* Po1 Sn1(110) surface [F-43m, cubic], film 12.7 angstroms in thickness: r²SCAN (remark: doubtful: the cells may differ in a second way, such as a distortion that only some of them made, so their differences needn't come from the stated change) surface energy 0.00 J/m²
* TaWSi (tantalum tungsten silicide) [Ima2, orthorhombic]: r²SCAN density of states within about 0.2 eV of the Fermi level 0.645 states/eV per atom
* intermetallic ScNbRuRh [F-43m, cubic], neutral antisite Nb on the Rh sublattice (Nb_Rh), 32-atom supercell, elemental reference states: PET-MAD-S 1.6 (machine-learned potential) formation energy 1.45 eV
* Al2 As3 In2 N1 [Amm2, orthorhombic], Cd incorporated on the In sublattice (Cd_In) (next to 2 As and 2 N), with 12.5% cadmium: DFT-LDA density of states within about 0.4 eV of the Fermi level 0.260 states/eV per atom
* TaTi3Si4 (tantalum titanium silicide) [Cmc2_1, orthorhombic]: v2-sregTM computed band gap 0.00 eV
* triclinic IrTe2: r²SCAN lattice constant a 3.989 Å, lattice constant b 6.833 Å, lattice constant c 14.60 Å [experimental value: a = 3.955, b = 6.654, c = 14.434 Å (low-temperature triclinic stripe phase, 220 K, x-ray diffraction, on the paper's own axes)]
* Ti2Se3 (titanium selenide) [P2_1/m, monoclinic]: DFT-LDA (remark: doubtful: it includes the strain energy of another functional's geometry) formation energy -1.23 eV per atom
* intermetallic Co5Ni2(001) surface [C2/m, monoclinic], film 16.2 angstroms in thickness: r²SCAN+rVV10 density of states within about 0.2 eV of the Fermi level 0.834 states/eV per atom, spin polarisation near the Fermi level -68.12 %, largest spin moment on one atom 2.181 μB
* γ-TiAl, K dopant on a Ti site, substitution level 1/16: r²SCAN lattice constant a 2.850 Å, lattice constant c 4.075 Å, mean distance from the doped site to its 12 nearest neighbours 2.970 Å, change in volume per atom 3.131 %
* intermetallic Nb5Pd2(100) surface [I4/mmm, tetragonal], film 4.9 angstroms in thickness: HSE work function 3.71 eV
* Ba1 F1 Ga1 Sb1 [P4/nmm, tetragonal]: r²SCAN+SOC density of states within about 0.2 eV of the Fermi level 0.177 states/eV per atom
* intermetallic La2Pd4InAl3 [C222, orthorhombic], neutral Al vacancy defect (Vac_Al) (5-fold site), cell size N_atoms = 30: OFR2 density of states within about 0.4 eV of the Fermi level 0.638 states/eV per atom
* ZrTi3Te12 (zirconium titanium telluride) [Cm, monoclinic]: HSEsol computed band gap 0.00 eV
* intermetallic WIr3 [Pm-3m, cubic], Ta incorporated on the W sublattice (Ta_W), 1/8 substitution: vdW-DF3-opt2 density of states within about 0.4 eV of the Fermi level 0.721 states/eV per atom
* N2S3Cl2 [P21]: rVV10 hole mass (harmonic mean over directions) 1.933 m_e
* MnAlF5 [Cmcm], Ge substituting for Al, 1 in 6: optPBE-vdW largest spin moment on one atom 4.581 μB